r²SCANh predicts that Zn₂I₅Cl (#5) (remark: without LO-TO splitting) has a highest phonon wavenumber at q = 0 (without LO–TO splitting) of 271 1/cm.
When Bi12SiO20 (I23) is measured, the highest zone-centre phonon is 827 cm⁻¹ (single crystal, low-temperature Raman scattering). r²SCANh gives Bi12SiO20 (I23) (remark: without LO-TO splitting) a highest phonon wavenumber at q = 0 (without LO–TO splitting) of 848 1/cm.
r2SCAN gives LaGaN₂ (#19) (remark: without LO-TO splitting) a highest phonon wavenumber at q = 0 (without LO–TO splitting) of 643 1/cm.
r²SCANh gives Sb2SiO5 (Cmc21) (remark: without LO-TO splitting) a highest phonon wavenumber at q = 0 (without LO–TO splitting) of 1051 1/cm.